compound, space group, system, expt., theory, remark, result
CoNiSi4, "R-3m, #166", uniaxial [0001] strain of -1.5%, -, LDA, -, "near-Fermi-level density of states (DOS, window half-width ≈ 0.2 eV) 0.173 states/eV per atom; energy difference ΔE with respect to the unstrained lattice 2.813 meV per atom; uniaxial stress σ (positive in tension) -4.642 GPa"
Na3Hg, "Fm-3m, #225", 1.5 GPa, -, PBEsol, -, "near-Fermi-level density of states (DOS, window half-width ≈ 0.2 eV) 0.402 states/eV per atom; mean Fermi speed 8.172 10⁵ m/s"
Ru2P, "Fm-3m, #225", -, -, PBEsol, -, "near-Fermi-level density of states (DOS, window half-width ≈ 0.2 eV) 1.229 states/eV per atom; mean Fermi speed 4.994 10⁵ m/s"
Cu2Ag4GaSi, "R-3m, #166", -, -, LDA, -, "near-Fermi-level density of states (DOS, window half-width ≈ 0.2 eV) 0.278 states/eV per atom"
ZrSeTe, -, 2D form, -, PBEsol, -, "near-Fermi-level density of states (DOS, window half-width ≈ 0.2 eV) 0.223 states/eV per atom"
Ta2Ru3Co3, "Pmmm, #47", -, -, LDA, -, "near-Fermi-level density of states (DOS, window half-width ≈ 0.2 eV) 1.086 states/eV per atom"
AsVSe4, "P-6m2, #187", -, -, PBE+D3(BJ), -, "near-Fermi-level density of states (DOS, window half-width ≈ 0.2 eV) 0.345 states/eV per atom; electron spin polarization in an energy window around EF -23.33 %; largest single-site spin moment (m_max) 0.930 μ_B"
Ti2ZrMoC4, "C2/m, #12", biaxially strained by -1.5% in the (001) plane, -, PBEsol, -, "near-Fermi-level density of states (DOS, window half-width ≈ 0.2 eV) 0.342 states/eV per atom"
WZr2TiSi4, "Pm, #6", -, -, r2SCAN, -, "near-Fermi-level density of states (DOS, window half-width ≈ 0.2 eV) 0.511 states/eV per atom"
AgInO2, R-3m, -, -, PBE, doubtful, "near-Fermi-level density of states (DOS, window half-width ≈ 0.2 eV) 0.081 states/eV per atom"
W3GeSi5, "Imm2, #44", -, -, PBE, doubtful, "near-Fermi-level density of states (DOS, window half-width ≈ 0.2 eV) 0.111 states/eV per atom"
NbWS3Se, "P3m1, #156", uniaxial [11-20] strain of +2%, -, GFN1-xTB (tight binding), -, "near-Fermi-level density of states (DOS, window half-width ≈ 0.2 eV) 0.781 states/eV per atom; energy difference ΔE with respect to the unstrained lattice 2.980 meV per atom; uniaxial stress σ (positive in tension) 2.670 GPa"
anti-CdI2-type Ti2O, -, +1.5% biaxial (0001) strain at constant perpendicular cell length, -, rev-vdW-DF2, -, "near-Fermi-level density of states (DOS, window half-width ≈ 0.2 eV) 0.380 states/eV per atom"
MnCo3, "Pm-3m, #221", -, -, PBE, doubtful, "near-Fermi-level density of states (DOS, window half-width ≈ 0.2 eV) 1.819 states/eV per atom; mean Fermi speed 2.312 10⁵ m/s"
Ag2InSbO5, "P4mm, #99", -, -, r2SCAN, -, "near-Fermi-level density of states (DOS, window half-width ≈ 0.2 eV) 0.483 states/eV per atom"
W4TaN5, "I4/m, #87", 3 GPa, -, r2SCAN, -, "near-Fermi-level density of states (DOS, window half-width ≈ 0.2 eV) 0.360 states/eV per atom"
CoNi3SiGe3, "Pm, #6", -, -, PBE, -, "near-Fermi-level density of states (DOS, window half-width ≈ 0.2 eV) 0.330 states/eV per atom"
VTiSSe3, P3m1, -, -, rev-vdW-DF2, -, "near-Fermi-level density of states (DOS, window half-width ≈ 0.2 eV) 0.430 states/eV per atom; electron spin polarization in an energy window around EF 19.04 %; largest single-site spin moment (m_max) 0.976 μ_B"
Cs2CoS2, "Ibam, #72", -, -, PBE, -, "near-Fermi-level density of states (DOS, window half-width ≈ 0.2 eV) 0.379 states/eV per atom; electron spin polarization in an energy window around EF -100 %; largest single-site spin moment (m_max) 2.324 μ_B"
CeRhIn5, P4/mmm, -, ordered moment 0.75 μB (for Ce), r2SCAN, -, "near-Fermi-level density of states (DOS, window half-width ≈ 0.2 eV) 0.491 states/eV per atom; electron spin polarization in an energy window around EF 29.26 %; largest single-site spin moment (m_max) 0.928 μ_B"
Fe2SbTe, "P-6m2, #187", uniaxial [0001] strain of -1.6%, -, PBEsol, -, "near-Fermi-level density of states (DOS, window half-width ≈ 0.2 eV) 0.753 states/eV per atom; mean Fermi speed 3.544 10⁵ m/s; electron spin polarization in an energy window around EF -16.98 %; largest single-site spin moment (m_max) 1.255 μ_B; energy difference ΔE with respect to the unstrained lattice 2.711 meV per atom; uniaxial stress σ (positive in tension) -3.364 GPa"
Co3Cu, "I4/mmm, #139", +1.6% biaxial (110) strain at constant perpendicular cell length, -, PBEsol, -, "near-Fermi-level density of states (DOS, window half-width ≈ 0.2 eV) 1.287 states/eV per atom; mean Fermi speed 2.469 10⁵ m/s; electron spin polarization in an energy window around EF -74.66 %; largest single-site spin moment (m_max) 1.742 μ_B; average in-plane stress (σxx + σyy)/2 (tensile > 0) 7.452 GPa"
TiNi4Al, "F-43m, #216", biaxially strained by -2.4% in the (001) plane, -, LAK, -, "near-Fermi-level density of states (DOS, window half-width ≈ 0.2 eV) 0.704 states/eV per atom"
WHfS4, P3m1, -, -, rev-vdW-DF2, -, "near-Fermi-level density of states (DOS, window half-width ≈ 0.2 eV) 0.279 states/eV per atom"
HfSiTe, "P4/nmm, #129", -, -, PBE+D3(BJ), -, "near-Fermi-level density of states (DOS, window half-width ≈ 0.2 eV) 0.173 states/eV per atom"
IrCoNi2Si4, Pm, -1.5% biaxial strain in the (001) plane, -, r2SCAN, -, "near-Fermi-level density of states (DOS, window half-width ≈ 0.2 eV) 0.327 states/eV per atom"
bcc Ta, -, -, -, PBEsol, -, "near-Fermi-level density of states (DOS, window half-width ≈ 0.2 eV) 1.356 states/eV per atom; mean Fermi speed 5.894 10⁵ m/s"
PtFe, "Pm-3m, #221", -, "PtFe (CuAuI type, P4/mmm): ordered moment 2.8 μB (for Fe, 300 K, atomically ordered)", PBE, not the ground state, "near-Fermi-level density of states (DOS, window half-width ≈ 0.2 eV) 1.357 states/eV per atom; mean Fermi speed 3.181 10⁵ m/s; electron spin polarization in an energy window around EF -80.01 %; largest single-site spin moment (m_max) 3.041 μ_B"
ordered TiSi0.5Ge1.5, "C2, #5", "[001] axis strained by +1%, remaining dimensions unchanged", -, r2SCAN, -, "near-Fermi-level density of states (DOS, window half-width ≈ 0.2 eV) 0.343 states/eV per atom; energy difference ΔE with respect to the unstrained lattice 1.333 meV per atom; uniaxial stress σ (positive in tension) 3.009 GPa"
Sc2AgCu, P4mm, -, -, revTPSS, -, "near-Fermi-level density of states (DOS, window half-width ≈ 0.2 eV) 1.310 states/eV per atom; mean Fermi speed 1.706 10⁵ m/s"
cubic double perovskite Ba2FeMoO6, -, "[111] axis strained by +1.5%, remaining dimensions unchanged", "Ba2FeMoO6 (Fm-3m): ordered moment 4.1 μB (for Fe, give or take 0.1, at 10 K, by neutron diffraction, on a powder)", LDA+U, -, "near-Fermi-level density of states (DOS, window half-width ≈ 0.2 eV) 0.179 states/eV per atom; electron spin polarization in an energy window around EF -98.68 %; largest single-site spin moment (m_max) 3.961 μ_B"
NbSnTe4, -, 2D form, -, PBE, -, "near-Fermi-level density of states (DOS, window half-width ≈ 0.2 eV) 0.345 states/eV per atom"